* rhombohedral K3Au3Sb2 [R-3m]: hybrid DFT (HSE06) computed band gap Eg 1.47 eV
* tetragonal CdZnSi2As4 [I-4]: hybrid DFT (HSE06) computed band gap Eg 1.77 eV
* monoclinic LiMgZn3P3 [Cm]: hybrid DFT (HSE06) computed band gap Eg 1.87 eV
* rhombohedral Ge2SeBr2 [R-3m]: hybrid DFT (HSE06) computed band gap Eg 1.51 eV
* orthorhombic YTeCl [Pmmn]: hybrid DFT (HSE06) computed band gap Eg 1.88 eV
* spinel magnesium thioaluminate: hybrid DFT (HSE06) computed band gap Eg 3.50 eV; vs experimental value: MgAl2S4 (Pnma): band gap = 4.33 eV (single crystal, 13 K, optical absorption)
* K2ZrO3 [C2/m]: hybrid DFT (HSE06) computed band gap Eg 5.68 eV
* hexagonal CaO (quicklime) [P63/mmc]: DFT (r2SCAN) computed band gap Eg 4.07 eV; vs experimental value: CaO (rocksalt, Fm-3m): band gap = 6.9 eV
* tetragonal Sr3ZnTa2O9 (strontium zinc tantalate) [P4/mmm]: hybrid DFT (HSE06) computed band gap Eg 0.00 eV
* Ca2GaGeN2 [P4mm]: r²SCAN+rVV10 computed band gap Eg 0.00 eV
* Hg2SCN [C2/m]: an optimally tuned hybrid with spin-orbit coupling computed band gap Eg 1.50 eV
* rhombohedral Sr2BiSbO6 [R-3]: hybrid DFT (HSE06) computed band gap Eg 3.38 eV
* monoclinic Tl2WO4 (thallium(I) tungstate) [C2]: DFT (r2SCAN) computed band gap Eg 3.70 eV
* monoclinic Y2Se3Br [C2/m]: hybrid DFT (HSE06) computed band gap Eg 1.97 eV
* monoclinic GaNbO4 (gallium niobate) [C2/m]: hybrid DFT (HSE06) computed band gap Eg 5.12 eV
* Ba2CdTeO6 [Fm-3m]: DD-r²SCANH with spin-orbit coupling computed band gap Eg 4.12 eV; vs experimental value: Ba2CdTeO6 (I4/m): band gap = 3.3 eV (powder, diffuse reflectance)
* rhombohedral CsAuF6 (cesium hexafluoroaurate) [R-3]: hybrid DFT (HSE06) computed band gap Eg 4.56 eV
* tetragonal KAgO [I4/mmm]: G0W0 with spin-orbit coupling computed band gap Eg 3.19 eV
* Zn2Ga2Te5 [Imm2]: hybrid DFT (HSE06) computed band gap Eg 0.93 eV
* orthorhombic Cs2PdTeSe [Imm2]: hybrid DFT (HSE06) computed band gap Eg 1.63 eV
* tetragonal LaOI (lanthanum oxyiodide) [P4/nmm]: hybrid DFT (HSE06) computed band gap Eg 4.59 eV; vs experimental value: optical gap = 4.82 eV (powder, diffuse reflectance edge)
* tetragonal RbMg2BiTe [I4mm]: HSE06 with spin-orbit coupling computed band gap Eg 1.50 eV
* rhombohedral LiSi6S [R-3m]: hybrid DFT (HSE06) computed band gap Eg 1.26 eV
* monoclinic NaY(IO3)4 [Cc]: hybrid DFT (HSE06) computed band gap Eg 4.61 eV